compound, space group, system, theory, electron affinity (EA) [eV], measured
Cd2Mg3O5, No. 71, "(010) surface, 6.7 Å slab", DFT (PBEsol), 3.46, -
rock-salt NaCl, No. 225, "(110) surface, 12.1 Å slab", MS2, 1.64, NaCl (Fm-3m): electron affinity = 0.5 eV
β-RuP4, -, "(010) surface, 13.2 Å slab", DFT (PBEsol), 5.10, -
AgScP2S6, No. 163, "2D slab, number of layers: 2", PBE+D3(BJ), 4.18, -
WS2, No. 194, "2D slab, number of layers: 2", PBE+SOC, 3.98, "WS2 (R3m): electron affinity = 3.62 eV (film, 1 layer, inverse photoemission with UPS)"
C, Fd-3m, "(111) surface, 10.3 Å film, hydrogen-capped", DFT (PBEsol), 0.77, -
In2SeS, P-3m1, "sheet, 2 layers", rSCAN, 4.67, -
YLaO3, No. 12, "(001) surface, 5.7 Å slab", vdW-DF-C09, 1.11, -
Al2ScInO6, No. 14, "(010) surface, 5.1 Å slab", r²SCAN+rVV10, 3.55, -
Ga2Al2GeO8, C2/m, "(001) surface, 22.9 Å film", HSE06@PBE, 4.66, -
Ga3AlAs4, P3m1, "(11-20) surface, 8.0 Å film", DFT (LDA), 3.95, -
rutile GeO2, P42/mnm, "(100) surface, 8.9 Å film", HSE06@PBE, 5.88, -
vacancy-ordered double perovskite SnCs2Br6, No. 225, "(111) surface, 6.2 Å slab", PBE+D3, 4.41, -
ZrHf2SSe5, No. 8, "2D slab, 1-layer", rev-vdW-DF2, 5.20, -
orthorhombic tridymite (SiO2), No. 20, "(110) surface, 13.2 Å slab", WC, 4.90, "SiO2 (amorphous): electron affinity = 0.9 eV (300 K, approximate)"
SnSi2, No. 12, "(100) surface, H-capped slab of thickness 6.2 Å", hybrid DFT (HSE06), 3.45, -